Calculated properties

BaPt<sub>4</sub>Au (P-6m2) was studied in HSE06, where its D(E) averaged from about 0.4 eV below to about 0.4 eV above E<sub>F</sub> equals 0.504 states/eV per atom, its G<sub>VRH</sub> equals 62.64 GPa, its Hill Young's modulus E<sub>H</sub> equals 164.6 GPa, its maximum zone-centre vibrational frequency of the computational cell equals 196.6 1/cm, its energy relative to the composition-weighted average of BaPt<sub>5</sub> and BaAu<sub>5</sub> in their P6/mmm forms equals -6.935 meV per atom and its isotropic Poisson ratio (VRH) equals 0.314.

ZrVCoSi2 (I-4m2) was studied in r2SCAN+rVV10, where its D(E) averaged from about 0.4 eV below to about 0.4 eV above E<sub>F</sub> equals 0.508 states/eV per atom, its spin polarisation of the electronic states near the Fermi level equals 42.66 % and its max. atomic spin moment m<sub>s</sub> equals 1.412 Bohr magnetons.

Within r2SCAN+rVV10, CoNi3Ga4Ge4 (I-42m) (-2.4% uniaxial strain along [110]) is found to have a D(E) averaged from about 0.4 eV below to about 0.4 eV above E<sub>F</sub> of 0.446 states/eV per atom, a strain energy of 4.639 meV per atom and an applied uniaxial stress (σ > 0 for tension) of -4.168 GPa.

V<sub>2</sub>Pt<sub>3</sub>Zn (P4/mmm) was studied in AM05, where its D(E) averaged from about 0.4 eV below to about 0.4 eV above E<sub>F</sub> equals 0.693 states/eV per atom.

MoSi<sub>5</sub>C<sub>6</sub> (P3m1) was studied in WC, where its D(E) averaged from about 0.4 eV below to about 0.4 eV above E<sub>F</sub> equals 0.186 states/eV per atom.

WNbGeSi<sub>3</sub> (P4/mmm) was studied in HSE06, where its D(E) averaged from about 0.4 eV below to about 0.4 eV above E<sub>F</sub> equals 0.197 states/eV per atom.

Within HSE12, V10CuAg (C2/m) is found to have a D(E) averaged from about 0.4 eV below to about 0.4 eV above E<sub>F</sub> of 0.539 states/eV per atom.

W2TiMoTe8 (P-6m2) was studied in OFR2, where its D(E) averaged from about 0.4 eV below to about 0.4 eV above E<sub>F</sub> equals 0.264 states/eV per atom.

Re<sub>2</sub>SSe<sub>3</sub> (P-3m1) was studied in SOGGA11, where its D(E) averaged from about 0.4 eV below to about 0.4 eV above E<sub>F</sub> equals 0.642 states/eV per atom.

Sn<sub>2</sub>TaSe<sub>4</sub>Te<sub>2</sub> (C2/m) was studied in HISS, where its D(E) averaged from about 0.4 eV below to about 0.4 eV above E<sub>F</sub> equals 0.211 states/eV per atom.

Within GGA-PBEsol, Ca<sub>2</sub>Pt<sub>2</sub>Ga (C2/m) is found to have a D(E) averaged from about 0.4 eV below to about 0.4 eV above E<sub>F</sub> of 0.430 states/eV per atom.

Mg<sub>3</sub>Y<sub>6</sub>Al<sub>2</sub>In (Immm) was studied in MS0, where its D(E) averaged from about 0.4 eV below to about 0.4 eV above E<sub>F</sub> equals 0.544 states/eV per atom.

SnMo<sub>3</sub>Se<sub>2</sub>Te<sub>6</sub> (P3m1) was studied in LDA (remark: doubtful), where its D(E) averaged from about 0.4 eV below to about 0.4 eV above E<sub>F</sub> equals 0.238 states/eV per atom.

Within GGA-PBEsol, B2 VRu (Pm-3m) is found to have a D(E) averaged from about 0.4 eV below to about 0.4 eV above E<sub>F</sub> of 1.618 states/eV per atom.

IrO<sub>2</sub> (iridium oxide) (P4<sub>2</sub>/mnm) was studied in r²SCAN, where its D(E) averaged from about 0.4 eV below to about 0.4 eV above E<sub>F</sub> equals 0.464 states/eV per atom.

Within GGA-PBEsol, Zr<sub>6</sub>Mn<sub>2</sub>FeRh<sub>3</sub> (Cmmm) (remark: doubtful: it relaxed to a cell whose proportions differ from the given one's by over 8%) is found to have a D(E) averaged from about 0.4 eV below to about 0.4 eV above E<sub>F</sub> of 0.675 states/eV per atom, a maximum zone-centre vibrational frequency of the computational cell of 260.8 1/cm and an energy relative to the composition-weighted average of Zr<sub>2</sub>MnRh and Zr<sub>2</sub>FeRh in their P4/mmm forms of 4.169 meV per atom.

Within r²SCAN, Cu<sub>5</sub>Sn (P2/m) is found to have a D(E) averaged from about 0.4 eV below to about 0.4 eV above E<sub>F</sub> of 0.267 states/eV per atom.

Ta<sub>5</sub>Cu (P2/m) was studied in HSE06, where its D(E) averaged from about 0.4 eV below to about 0.4 eV above E<sub>F</sub> equals 0.561 states/eV per atom.

Ta2V4C3N3 (P3m1) was studied in r2SCAN+SOC, where its D(E) averaged from about 0.4 eV below to about 0.4 eV above E<sub>F</sub> equals 0.510 states/eV per atom.

Nb3SeTe8 (C2/m) (+3.38% shear strain between [100] and [010]) was studied in rVV10, where its D(E) averaged from about 0.4 eV below to about 0.4 eV above E<sub>F</sub> equals 0.724 states/eV per atom, its strain energy equals 1.016 meV per atom and its shear stress component equals 0.338 GPa.

SrPd5 (P6/mmm) was studied in LDA, where its D(E) averaged from about 0.4 eV below to about 0.4 eV above E<sub>F</sub> equals 0.875 states/eV per atom.

Sc<sub>2</sub>O (Fddd) was studied in HSE12, where its D(E) averaged from about 0.4 eV below to about 0.4 eV above E<sub>F</sub> equals 0.292 states/eV per atom.

TaNbPt2S6Se2 (Cm) (-1.5% biaxial strain in the (001) plane) was studied in rMS-RPBEl, where its D(E) averaged from about 0.4 eV below to about 0.4 eV above E<sub>F</sub> equals 0.380 states/eV per atom.

TaS2 (R-3m) was studied in r2SCAN+rVV10, where its D(E) averaged from about 0.4 eV below to about 0.4 eV above E<sub>F</sub> equals 0.457 states/eV per atom and its maximum zone-centre vibrational frequency of the computational cell equals 381.0 1/cm.

RhPt<sub>2</sub>Al<sub>2</sub> (C2/m) was studied in AM05, where its D(E) averaged from about 0.4 eV below to about 0.4 eV above E<sub>F</sub> equals 0.230 states/eV per atom.

Al2GaInSb4 (C2/m, #12) was studied in r²SCAN, where its D(E) averaged from about 0.4 eV below to about 0.4 eV above E<sub>F</sub> equals 0.513 states/eV per atom, its G<sub>VRH</sub> equals 19.11 GPa, its Hill Young's modulus E<sub>H</sub> equals 51.86 GPa, its maximum zone-centre vibrational frequency of the computational cell equals 206.4 1/cm, its isotropic Poisson ratio (VRH) equals 0.357 and its longitudinal sound speed in the polycrystalline material equals 3.758 km s⁻¹.

Within GGA-PBEsol, SrPtGaSn2 (Fmm2) is found to have a D(E) averaged from about 0.4 eV below to about 0.4 eV above E<sub>F</sub> of 0.338 states/eV per atom and a maximum zone-centre vibrational frequency of the computational cell of 221.9 1/cm.

AgPSe (Pnma) was studied in SOGGA, where its D(E) averaged from about 0.4 eV below to about 0.4 eV above E<sub>F</sub> equals 0.156 states/eV per atom.

Measurements on VAu4 (I4/m) find an ordered moment of 1 μB (for V, pulsed-field magnetization). VAu<sub>4</sub> (C2/m) was studied in r²SCAN, where its D(E) averaged from about 0.4 eV below to about 0.4 eV above E<sub>F</sub> equals 0.450 states/eV per atom and its max. atomic spin moment m<sub>s</sub> equals 2.444 Bohr magnetons.

Within LDA, Nb<sub>3</sub>V<sub>2</sub>Cr (P2/m) is found to have a D(E) averaged from about 0.4 eV below to about 0.4 eV above E<sub>F</sub> of 1.389 states/eV per atom.

HfTa<sub>3</sub>Nb<sub>2</sub>Au<sub>2</sub> (I4mm) was studied in LDA, where its D(E) averaged from about 0.4 eV below to about 0.4 eV above E<sub>F</sub> equals 0.862 states/eV per atom.

Within SCAN, Ti<sub>2</sub>CB (P-3m1) is found to have a D(E) averaged from about 0.4 eV below to about 0.4 eV above E<sub>F</sub> of 0.349 states/eV per atom.